Task: estimate the r²SCAN+rVV10 result for chlorine on the tellurium site (Cl_Te) (next to 6 Ge) in Ge2SbScTe5 [P3m1, #156] (20% Cl).
Answer: a-axis lattice constant 4.240 Å, c 16.71 Å, mean dopant-site bond length (CN = 6) 2.965 Å and ΔV_atom/V_atom -0.507 %

Task: estimate the PBEsol result for Ag3PS4 [Pmn21, #31].
Answer: formation energy -0.20 eV/atom

Q: What does r2SCAN give for a sheet of W2Mo2Se3STe4?
A: The formation energy is -0.41 eV/atom.

Task: estimate the PBE result for CWZr [P3m1, #156].
Answer: a-axis lattice constant 3.142 Å and c 5.075 Å

Q: What does PBE+D3(BJ) give for a two-dimensional structure of Se4TaW [C2/m, #12] (2 layers)?
A: The nearest-neighbor distance averaged over all atoms is 2.553 Å, the out-of-plane distance between the outermost atoms is 9.752 Å and the average layer-to-layer distance is 6.324 Å.

Task: estimate the r2SCAN result for NiPdSi2 [Pmc21, #26].
Answer: mean density of states in a window of roughly ±0.2 eV centred on E_F 0.259 states/eV per atom

Task: estimate the vdW-DF-cx result for CNbTaTe(100) [Imm2, #44] (4.8 Å film).
Answer: mean density of states in a window of roughly ±0.2 eV centred on E_F 0.837 states/eV per atom

Experimentally, CoNbO4 (C2/m) has a volume of 11.76 Å³/atom (diffraction).
Q: What does PBEsol give for CoNbO4 [C2/m, #12]?
A: The cell volume per atom is 11.6 Å^3/atom.

Q: What does PBEsol give for AlAsGaN [Pm, #6]?
A: The bulk elastic modulus is 112 GPa.

Q: What does r2SCAN give for neutral antisite tin on the carbon sublattice (Sn_C) (site 1 of 3) in CSn [P63mc, #186] (48-atom cell)?
A: The avg. 1NN radial relaxation around the defect (+ outward, − inward) is 0.333 Å and the maximum host-atom displacement is 0.520 Å.

Task: estimate the optB86b-vdW result for a sheet of TiPS3 [R-3] (1 layer) (remark: doubtful).
Answer: D(E_F) 0.613 states/eV per atom, spin polarization near the Fermi level 27.40 % and maximum spin magnetic moment on a single atom 0.587 μ_B

Q: What does r²SCAN+rVV10 give for a neutral hafnium monovacancy (V_Hf) in ordered Hf0.5Ti0.5C [R-3m, #166] (28-atom cell, from the pure elements) (remark: doubtful: it includes the strain energy of another functional's geometry)?
A: The formation energy is 9.50 eV.

Experimentally, InSb (F-43m) has a longitudinal speed of sound of 3.66 km/s (298 K), a transverse speed of sound of 1.91 km/s (293 K) and a Debye temperature of 200 K (zincblende, 0 K).
Task: estimate the PBE result for zinc-blende InSb (remark: doubtful: the k-mesh, or the interpolation on it, may be too coarse).
Answer: v_L (polycrystal) 3.328 km/s, v_t (polycrystal) 1.768 km/s and θ_D^el 176.6 K

Q: What does PBEsol give for ordered AlP0.2As0.8(100) [I-4, #82] (8.9 Å film)?
A: The nearest-neighbor distance averaged over all atoms is 2.427 Å, the film thickness (nucleus to nucleus) is 7.940 Å and the shortest interatomic distance is 2.377 Å.

Task: estimate the PBEsol result for the (101) surface of NdCo2Ge2 [I4/mmm] (7.3 Å film) (remark: not the ground state).
Answer: surface energy σ 1.74 J m⁻²

In experiments on NNb (phase not stated), the work function is 3.92 eV.
Q: What does PBEsol give for δ′-NNb(10-10) (10.1 Å film)?
A: The work function Φ is 4.12 eV.

Q: What does r2SCAN give for bismuth on the germanium site (Bi_Ge) in As4GeSiZn2 [I-4, #82] (1 in 4)?
A: The computed E_LUMO − E_HOMO is 0.000 eV.

Task: estimate the PBEsol result for nitrogen on the oxygen site (N_O) (next to 1 Ti and 2 Zr) in ordered Zr0.5Ti0.5O2 [Pmc21, #26] (1 in 16).
Answer: total magnetization of the cell 1 μ_B and maximum spin magnetic moment on a single atom 0.495 μ_B

Q: What does LDA give for a two-dimensional structure of SSeSn [Cm, #8] (1 layer)?
A: The computed lowest direct bandgap is 0.835 eV.

Q: What does r²SCAN+D3(BJ) give for S3Se4TeW4 [P3m1, #156]?
A: The a-axis lattice constant is 3.274 Å and the c is 25.95 Å.

Task: estimate the HSE06@PBE result for the (001) surface of Na3AsS4 [P-421c] (14.4 Å film).
Answer: conduction band minimum below the vacuum level 3.87 eV

Q: What does PBEsol give for HfNbO8W2 [P2/m, #10]?
A: The mean density of states in a window of roughly ±0.4 eV centred on E_F is 0.445 states/eV per atom.

Task: estimate the PBE+D3(BJ) result for a two-dimensional structure of In3SSe2 [Cm, #8] (2 layers).
Answer: energy of cleavage 0.31 J m⁻²

Task: estimate the PET-OMat-S (machine-learned potential) result for LaMnSi2(001) [Cmcm, #63] (8.0 Å film).
Answer: surface energy σ 1.28 J m⁻²